DFT results

CdPtH6 (R-3m) by PET-MAD-S 1.6+D3(BJ) (machine-learned potential) -> single-crystal elastic constant C44 7.99 GPa, polycrystalline Poisson's ratio ν (Hill average) 0.243
HfVN2 (P-6m2) by PET-OMAD-S (machine-learned potential) -> Voigt–Reuss–Hill shear modulus 142.3 GPa, VRH-averaged elastic modulus E 364.1 GPa, single-crystal elastic constant C11 489.6 GPa, single-crystal elastic constant C12 171.2 GPa, single-crystal elastic constant C13 157.1 GPa, single-crystal elastic constant C33 524.4 GPa
Pt$_6$TeSe$_5$ (R32) by MACE-MPA-0 (machine-learned potential) -> volume per atom 20.1 Å³ per atom
ordered AgCl$_{0.5}$Br$_{0.5}$ (R-3m), +1.5% biaxial strain in the (0001) plane by DFT-PBE (remark: without LO-TO splitting) -> highest Γ-point phonon frequency 148 1/cm
Pb2HfTiO6 (I4/m), +1.6% biaxial strain in the (001) plane, other dimensions held by DFT-PBE -> strain-induced change in total energy 7.655 meV/atom, mean in-plane stress (negative in compression) 5.542 GPa
InAgRb$_2$Cl$_6$ double perovskite (Fm-3m), -1.5% biaxial strain in the (001) plane by PET-OMat-S+D3(BJ) (machine-learned potential) -> volume per atom 27.6 Å³ per atom
In$_2$CdSiO$_4$ (P-3m1) by PBE+D3(BJ) -> computed VBM–CBM gap 0.00 eV
Sn$_2$PbSe$_3$ (P-3m1) by PET-MAD-S 1.6 (machine-learned potential) -> volume per atom 28.2 Å³ per atom
Cu5In (P-6m2) by DFT-PBEsol -> DOS within ~0.2 eV of E$_F$ 0.273 states/eV per atom, Drude plasma energy ħω_p averaged over directions 7.106 eV, free-carrier plasma energy in the ab plane 6.977 eV, bare c-axis plasma frequency ω$_p$,c 7.358 eV, product of resistivity and electron mean free path, averaged over directions 9.950 10⁻¹⁶ Ω m², (ρλ)_ab 9.861 10⁻¹⁶ Ω m²
VOCl, sheet, -2% biaxial strain in its plane by DFT-HSE06 (remark: doubtful: this k-mesh is coarse for a metal) -> ionisation energy 7.05 eV
Sn$_2$NiPdCu$_4$ (Pmm2), -3% biaxial strain in the (001) plane by MACE-MPA-0 (machine-learned potential) -> strain-induced change in total energy 15.29 meV/atom, mean in-plane stress (negative in compression) -5.678 GPa
BN (F-43m), +3% biaxial strain in the (111) plane, other dimensions held by B3LYP -> computed lowest direct bandgap 10.37 eV; vs experiment: BN (hexagonal layered, P63/mmc): smallest direct gap = 6.36 eV (film, 300 K, photocurrent excitation spectroscopy)